DFT results

Experimentally, unstrained Pb2MoO5 (C2/m) has a band gap of 4.25 eV (single crystal, optical absorption edge). At the HSE06@PBE level, lanarkite-type lead oxymolybdate (uniaxial strain ε = -1% along [010]) shows a calculated E_gap of 3.89 eV.
At the DFT-PBEsol level, CoNiAl₂ [No. 123] (at a pressure of 6 GPa) (remark: without LO-TO splitting) shows an ω_max(Γ) of 405 cm^-1.
At the PET-OMAD-S (machine-learned potential) level, YPb₂TaO₆ [No. 38] shows a lowest q = 0 optical phonon frequency ν_opt (minus sign if imaginary) of 43.87 cm^-1.
According to DFT-PBEsol, In₂AlP₂Sb [No. 156] has a DOS near E_F (about ±0.2 eV) of 0.060 states/eV per atom.
When unstrained SiC (3C, F-43m) is measured, the smallest direct gap is 6.0 eV (298 K). At the HSE06@PBE level, 2H-carborundum [No. 186] (+1% (112̄0) biaxial strain) shows a calculated direct band gap of 5.047 eV.
At the MACE-MPA-0+D3(BJ) (machine-learned potential) level, ordered InSb₀.₇₅P₀.₂₅ [No. 215] (uniaxial strain ε = -1.5% along [110]) shows a lowest q = 0 optical phonon frequency ν_opt (minus sign if imaginary) of 37.84 cm^-1.
At the DFT (LDA) level, a 2D sheet of GeSb₂Se₄ (uniaxial strain of -1% in the sheet plane, transverse to the shortest primitive vector) shows an E_strain of 0.614 meV per atom and a uniaxial stress (tension positive) of -1.037 N/m.
According to PET-OMat-S (machine-learned potential), SnCN₂H₅Br₃ [No. 38] (remark: doubtful: it relaxed to a cell whose proportions differ from the given one's by over 8%) has a formation energy from the elements of -0.55 eV per atom.
According to DFT-PBEsol, TiNbO₄ [No. 119] (+2.4% biaxial strain in (001), no Poisson relaxation) has a ⟨d_NN⟩ of 2.009 angstrom, a shortest O–neighbor distance in the first coordination shell of 2.003 angstrom and a maximum distance from O to its first-shell neighbors of 2.035 angstrom.
When AlCu (C2/m) is measured, the volume is 14.03 Å³/atom (diffraction). According to SevenNet-0 (machine-learned potential), AlCu [P-1] has an atomic volume of 14.0 Å3/atom.
According to PET-MAD-S 1.6 (machine-learned potential), InLiO [No. 123] (at a pressure of 10 GPa) has an atomic volume of 12.0 Å3/atom.
According to DFT-r2SCAN, Hf₂GeSiO₈ [No. 119] (remark: doubtful: it includes the strain energy of another functional's geometry) has a formation energy from the elements of -3.19 eV per atom.
According to PBE+D3(BJ), BiSb₃Se₆ [No. 160] has an atomic volume of 26.7 Å3/atom.
According to DFT-PBEsol, PtNi₃PbSi [No. 156] has an atomic volume of 14.1 Å3/atom.
At the PET-OMat-S (machine-learned potential) level, Ga4PAs2Sb [P1] (P1 order with 60% unlike pairs) shows an atomic volume of 24.5 Å3/atom.
At the DFT-PBE level, ZrSi₇C₈ [No. 6] (remark: doubtful) shows an orientationally averaged effective hole mass (harmonic average) of 1.392 mₑ.
At the DFT-PBE level, GaAl₃PAs₃ [No. 160] (+2% biaxial strain in (0001), no Poisson relaxation) shows an orientationally averaged effective hole mass (harmonic average) of 0.179 mₑ, an E_strain of 9.352 meV per atom and a direction-averaged in-plane stress σ_ip (positive for tension) of 3.185 GPa.
At the DFT-PBE level, ordered HgS₀.₅Te₀.₅ [No. 156] (uniaxial strain ε = +1% along [0001]) shows an atomic volume of 32.3 Å3/atom.
According to PET-OMat-S (machine-learned potential), Fe₇Si₄ [No. 187] has an atomic volume of 11.8 Å3/atom.
At the DFT-PBEsol level, ScBAs₂ [No. 38] shows an atomic volume of 17.3 Å3/atom.
According to revPBE, Li₂LuBiS₄ [No. 12] has a formation energy from the elements of -1.28 eV per atom.
According to PET-OMat-S (machine-learned potential), IrNiCu [No. 156] has a formation energy from the elements of 0.07 eV per atom.
At the WC level, Sr₂ZrTiO₆ [No. 225] shows a formation energy from the elements of -3.45 eV per atom.
According to PBE+U, Sr2Ca2Mn9O17 [C2] has a net magnetic moment μ of 1.23 Bohr magnetons per atom.
According to DFT-r2SCAN, ordered Sn₀.₅Si₀.₅O₂ [No. 65] (uniaxial strain ε = +0.8% along [100]) has an E_strain of 0.762 meV per atom and a σ_uniaxial (tensile > 0) of 3.440 GPa.
Measurements on La2Al2O6 (R-3c) find a formation enthalpy of -3588 kJ/mol (298 K). According to DFT-PBE, lanthanum aluminum oxide [No. 140] has a formation energy from the elements of -3.28 eV per atom.
According to PET-OMat-S+D3(BJ) (machine-learned potential), Ga4Te2SeS [P3m1] has a bulk modulus B of 29 GPa.
According to DFT-PBEsol, Pt₅Al₃ [No. 55] (+2.4% (001) biaxial strain) has a DOS near E_F (about ±0.4 eV) of 0.268 states/eV per atom, an E_strain of 12.25 meV per atom and a direction-averaged in-plane stress σ_ip (positive for tension) of 5.467 GPa.
According to DFT-PBEsol, ordered ZnS₀.₅Te₀.₅ [No. 156] (under uniaxial strain of -2.25% in the [11̄00] direction, other dimensions fixed) has an E_strain of 4.755 meV per atom and a σ_uniaxial (tensile > 0) of -2.301 GPa.
At the PBE+U level, NaNiZrO₄ [No. 74] shows a net magnetic moment μ of 0.14 Bohr magnetons per atom.
According to DFT-r2SCAN, BaHg2PAs [P4mm] has a formation energy from the elements of -0.36 eV per atom.
According to WC, TaTiC2 [P4/mmm] has an atomic volume of 10.5 Å3/atom.